Task: estimate the Stillinger-Weber (force field) result for Hg2SSe (P3m1) (-3% biaxial strain in the (0001) plane).
Answer: total energy per atom referenced to zero strain 15.31 meV/atom and average of the two in-plane principal stresses (tension taken as positive) -3.134 GPa

Task: estimate the PET-MAD-S 1.6 (machine-learned potential) result for cubic Cd<sub>3</sub>ZnS<sub>4</sub> (P-43m) (at 1.5 GPa).
Answer: V/N 23 Å³/atom

Task: estimate the PET-MAD-S 1.6 (machine-learned potential) result for rhombohedral In<sub>3</sub>ScO<sub>6</sub> (R3) (-3% biaxial strain in the (0001) plane, other dimensions held).
Answer: total energy per atom referenced to zero strain 34.64 meV/atom and average of the two in-plane principal stresses (tension taken as positive) -15.82 GPa

Q: What does r2SCAN give for cubic AgCu<sub>2</sub>In (F-43m)?
A: The V/N is 15 Å³/atom.

Q: What does PBE+D3(BJ) give for rhombohedral PtNiTe<sub>2</sub> (R3m)?
A: The V/N is 21 Å³/atom.

Q: What does CHGNet 0.3.0 (machine-learned potential) give for titanium bismuth iron oxide (TiBiFe2O6) (R3, no. 146) (biaxially strained by -2% in the (11-20) plane)?
A: The V/N is 12 Å³/atom.

Q: What does PBEsol give for monoclinic SnSi<sub>3</sub>C<sub>2</sub>Ge<sub>2</sub> (Cm)?
A: The N(E) within ~0.2 eV of E<sub>F</sub> is 0.260 states/eV per atom.

Task: estimate the PBEsol result for orthorhombic aluminum orthotantalate (Cmmm).
Answer: theoretical lowest direct band-gap energy E<sub>dir</sub> 1.810 eV

Task: estimate the HSE06@PBE result for GeHf5N8 (Pm).
Answer: theoretical lowest direct band-gap energy E<sub>dir</sub> 2.325 eV

In the lab, unstrained KAuS (Cmcm) shows a volume of 26.89 Å³/atom (diffraction).
Task: estimate the r2SCAN result for KAuS (Cmcm) (-0.8% uniaxial strain along [001]).
Answer: V/N 27 Å³/atom

Q: What does SevenNet-l3i5 (machine-learned potential) give for Ni2PBr (R3m) (remark: doubtful: it relaxed to a cell whose proportions differ from the given one's by over 8%)?
A: The V/N is 18 Å³/atom.

Task: estimate the LDA result for tetragonal NiCu<sub>2</sub>Al<sub>3</sub> (P4/mmm).
Answer: enthalpy of formation -0.4 eV/atom